According to HSE06 hybrid DFT, rutile stannic oxide (P42/mnm) (at 3 GPa) has a calculated VBM–CBM gap of 2.81 eV. When SnO2 (rutile, P42/mnm) at ambient pressure is measured, the band gap is 3.7 eV.

According to PET-OMAD-S (machine-learned potential), Na4H3Cl (Pm-3m) has a G_VRH of 16.45 GPa, a Young's modulus (Voigt–Reuss–Hill average) of 40.04 GPa, a highest Γ-point phonon frequency of the simulation cell of 648.3 cm⁻¹, a ΔE_mix vs. Fm-3m NaCl and Fm-3m NaH of 62.98 meV atom⁻¹, a ν (Hill average) of 0.217 and a vL (polycrystal) of 5.403 km/s.

At the r2SCAN meta-GGA level, body-centered cubic tungsten (-2% biaxial strain in the (001) plane) shows a ρλ perpendicular to the c-axis of 8.214 10⁻¹⁶ Ω m², a bulk resistivity × MFP, c direction of 8.609 10⁻¹⁶ Ω m², a strain energy of 23.46 meV atom⁻¹ and a mean in-plane stress σ∥ (positive = tensile) of -12.68 GPa.

At the r2SCAN meta-GGA level, titanium (P6/mmm) (+1% uniaxial strain along [1-100]) shows an average DOS within approximately ±0.2 eV of the Fermi level of 0.792 states/eV per atom, an average Fermi velocity of 2.155 10⁵ m/s, an isotropically averaged Drude plasma energy of 2.621 eV, a directionally averaged resistivity–mean free path product of 20.46 10⁻¹⁶ Ω m², a strain energy of 0.907 meV atom⁻¹ and an applied uniaxial stress (σ > 0 for tension) of 1.744 GPa. When unstrained Ti (P63/mmc) is measured, the plasma energy is 2.52 eV (Drude fit by eye to infrared optical constants).

At the r2SCAN meta-GGA level, NaAlGe (P4/nmm) shows an E_form of -0.26 eV atom⁻¹.

According to DFT (PBEsol), CaCN2 (R-3m) has an E_form of -0.95 eV atom⁻¹. Experiment gives it a formation enthalpy of -84 kcal/mol (298 K).

According to DFT (PBEsol), TaGa3 (I4/mmm) has a bulk resistivity × MFP, c direction of 31.63 10⁻¹⁶ Ω m².

According to DFT (PBE), cubic zirconium monocarbide has a compression modulus of 223 GPa. In experiments on it, the bulk modulus is 206 GPa (298 K).

According to DFT (PBEsol), SiTi3N2 (Amm2) has a lowest zone-centre optic mode frequency (negative when imaginary) of 122.1 cm⁻¹.

At the PBE+D3 level, Cu (Fm-3m) shows a mean atomic volume of 11.3 Å^3/atom. When Cu (Fm-3m) is measured, the volume is 11.79 Å³/atom (293 K, diffraction).

At the DFT (PBEsol) level, wurtzite zinc(II) oxide (P63mc) shows an electron effective mass m* of 0.14 m_0. In experiments on it, the electron mass is 0.24 m_e (298 K).

At the PET-OMAD-S (machine-learned potential) level, CuPt (P4/mmm) (remark: doubtful: the cell and its end members may not have kept one structure) shows a ΔH_mix from the Fm-3m end members Pt and Cu of -121.6 meV atom⁻¹.

At the r2SCAN+SOC level, tetragonal yttrium dicarbide (at 3 GPa) shows a calculated VBM–CBM gap of 0.00 eV. In experiments on YC2 (I4/mmm) at ambient pressure, the band gap is 0 eV (a metal, no gap).

According to WC, AuCuAl (F-43m) has a calculated VBM–CBM gap of 0.00 eV.

According to DFT (PBE), fcc iridium (Fm-3m) (+3% biaxial strain in the (001) plane) has an average DOS within approximately ±0.2 eV of the Fermi level of 1.026 states/eV per atom, an average Fermi velocity of 7.164 10⁵ m/s, an isotropically averaged Drude plasma energy of 10.16 eV, a bare in-plane plasma frequency ωp,ab of 10.29 eV, a Drude ħω_p (c-axis component) of 9.902 eV and a directionally averaged resistivity–mean free path product of 3.779 10⁻¹⁶ Ω m². Measurements on Ir (Fm-3m) find a product of resistivity and mean free path of 3.8 10⁻¹⁶ Ω m² (film, 295 K, by Fuchs' model, Fuchs-Sondheimer fit of resistivity against thickness).

At the DFT (PBEsol) level, vanadium aluminum carbide MAX phase (at 6 GPa) shows a relative volume variation of -2.981 %.

At the PET-OMAD-S (machine-learned potential) level, tantalum diphosphide (P6/mmm) (remark: doubtful: it relaxed to a cell whose proportions differ from the given one's by over 8%) shows a mean atomic volume of 14.4 Å^3/atom.

At the DFT-LDA level, Al2AsP (R-3m) shows a mean atomic volume of 16.7 Å^3/atom.

At the r2SCAN meta-GGA level, VWCN (P3m1) (remark: without LO-TO splitting) shows a highest Γ-point phonon frequency of 726 cm⁻¹.

At the DFT (PBE) level, TaMo2 (I4/mmm) shows a mean atomic volume of 16.5 Å^3/atom.

At the HSE06@PBE level, α-lithium aluminum oxide (R-3m) shows a calculated minimum vertical band gap of 8.384 eV.

At the DFT-LDA level, Pt5AlP (P4/mmm) shows a mean atomic volume of 14.5 Å^3/atom.

According to DFT (PBE), In2ScN3 (P-3m1) (remark: doubtful) has a low-frequency dielectric constant of 46.0.

According to PBE+U, sodium indate (R-3m) (remark: doubtful) has a harmonic average of the effective mass of holes over crystal directions of 2.518 m_0.